When TaZrMo2P4 (tantalum zirconium molybdenum phosphide) (Amm2) is calculated with PET-OMat-S (machine-learned potential), the V/N is 15.8 Å³ per atom. We ran PBEsol on Al5C3N (P6_3mc) (-0.5% uniaxial strain along [11-20]) and found that its V/N is 11.3 Å³ per atom. When unstrained Al5C3N (P63mc) is measured, the volume is 11.22 Å³/atom (diffraction). When LaRu (Pm-3m) is calculated with RPA@r2SCAN, the formation enthalpy is 0.07 eV/atom. When rock-salt TiN (Fm-3m) is calculated with PBEsol (remark: without LO-TO splitting), the highest optical phonon frequency at Γ is 535 cm-1. When ScSb2O4Cl (P4/mmm) is calculated with r²SCAN, the theoretical smallest direct gap is 1.903 eV. When TaCu2 intermetallic (Fmmm) is calculated with vdW-DF-cx, the formation enthalpy is 0.11 eV/atom. We ran r²SCAN on Li7O2Cl3 (I4/mmm) and found that its theoretical smallest direct gap is 6.031 eV. When ordered Zr0.25Ti0.25Hf0.5O2 (C222) is calculated with PBEsol, the V/N is 13.3 Å³ per atom. We ran r²SCAN on cassiterite (stannic oxide) (+2.4% uniaxial strain along [001]) and found that its average Poisson strain is -0.824 %. We ran r²SCAN on CaNiRuGe2 (calcium nickel ruthenium germanide) (I-4m2) and found that its lattice constant a is 4.033 Å, its c lattice constant is 10.53 Å, its ρ is 6.695 g/cm³, its average nearest-neighbor distance is 2.546 Å and its mean separation ⟨d⟩ between calcium and its 16 closest neighbors is 3.233 Å. When WInO4 (tungsten indium oxide) (P2_1/c) (-3.6% uniaxial strain along [100], other dimensions held) is calculated with SevenNet-0 (machine-learned potential), the E(ε) − E(0) is 11.51 meV atom⁻¹ and the uniaxial tensile stress (negative in compression) is -8.220 GPa. We ran optB86b-vdW on Sc3AlSi2 (scandium aluminum silicide) (Immm) and found that its D(E) averaged from about 0.4 eV below to about 0.4 eV above E_F is 0.571 states/eV per atom. When SrGaAlS4 (strontium gallium aluminum sulfide) (P4/nbm) is calculated with PBEsol, the mean electronic dielectric constant ε_∞ is 5.132, the isotropically averaged refractive index n(λ → ∞) is 2.265 and the optical anisotropy Δn (n_e − n_o) is 0.164. We ran LDA+U on VBiO5 (vanadium bismuth oxide) (C2/c) and found that its V/N is 15.3 Å³ per atom. We ran rSCAN on HgPd2Cu3 intermetallic (P-3m1) (remark: doubtful: it includes the strain energy of another functional's geometry) and found that its mixing enthalpy with respect to Pm-3m PdCu and Pm-3m HgCu is -45.71 meV atom⁻¹. We ran HSE06 on SrAgP (strontium silver phosphide) (P6_3/mmc) and found that its theoretical energy gap is 0.88 eV. When GaIn2P2As (Cm) is calculated with PBEsol, the directionally averaged hole effective mass (harmonic mean) is 0.083 m0, the modulus of rigidity (Hill average) is 35.15 GPa, the polycrystalline Young's modulus (Hill) is 89.81 GPa, the ν (Hill average) is 0.278 and the Vickers hardness (empirical model) is 5.307 GPa. When CsH2I (Pmmn) is calculated with PET-OMAD-S (machine-learned potential), the lowest zone-center optical phonon frequency (negative if imaginary) is -152.6 cm-1. We ran PBEsol on SrWO4 (strontium tungsten oxide) (P2/c) and found that its lowest zone-center optical phonon frequency (negative if imaginary) is 64.70 cm-1. When Au2CdSnSe4 (gold cadmium tin selenide) (I-42m) is calculated with HSE06, the theoretical energy gap is 0.00 eV. We ran PET-OMat-S+D3(BJ) (machine-learned potential) on C6N4 (TCNE) (P2_1/c) and found that its V/N is 15.7 Å³ per atom. We ran PET-OMat-S (machine-learned potential) on ordered PbSi1.5Ge0.5C2 (R3m) (at 6 GPa) and found that its V/N is 15.0 Å³ per atom. When ordered YSc0.5In0.5N2 (Cmmm) (-3% uniaxial strain along [010]) is calculated with r²SCAN, the theoretical energy gap is 1.14 eV. When NbPtAl2 (P4/mmm) is calculated with optB88-vdW, the theoretical energy gap is 0.00 eV. When Ti2N (dititanium nitride) (R-3m) is calculated with HSE06, the lowest zone-center optical phonon frequency (negative if imaginary) is 230.4 cm-1. When WNi2Ag intermetallic (P4/mmm) is calculated with MACE-MPA-0 (machine-learned potential) (remark: without LO-TO splitting), the highest optical phonon frequency at Γ is 203 cm-1. We ran r²SCAN on KCuCl2 (potassium copper chloride) (I-42d) (+1.5% biaxial strain in the (001) plane, other dimensions held) and found that its E(ε) − E(0) is 2.633 meV atom⁻¹ and its average in-plane stress (tensile positive) is 1.119 GPa. When orthorhombic gadolinium scandium oxide (+3% uniaxial strain along [100]) is calculated with rigid-ion Morse (force field) (remark: without LO-TO splitting), the highest optical phonon frequency at Γ is 711 cm-1. As measured, unstrained GdScO3 (Pnma) has a highest zone-centre phonon of 669 cm⁻¹ (single crystal, polarized Raman scattering at room temperature). We ran MS0 on MgLaNi2P2 (magnesium lanthanum nickel phosphide) (P-3m1) (-1% biaxial strain in the (11-20) plane) and found that its theoretical energy gap is 0.00 eV. When BeLi2SnS4 (beryllium lithium tin sulfide) (I-4) is calculated with PBEsol, the lowest zone-center optical phonon frequency (negative if imaginary) is 116.4 cm-1, the mean electronic dielectric constant ε_∞ is 5.297, the isotropically averaged refractive index n(λ → ∞) is 2.302 and the optical anisotropy Δn (n_e − n_o) is 0.095. We ran MEAM (force field) on FeNi5 intermetallic (P-62m) and found that its lowest zone-center optical phonon frequency (negative if imaginary) is 152.6 cm-1. We ran HSE06 on Au3InSnBi intermetallic (R3) and found that its formation enthalpy is -0.03 eV/atom.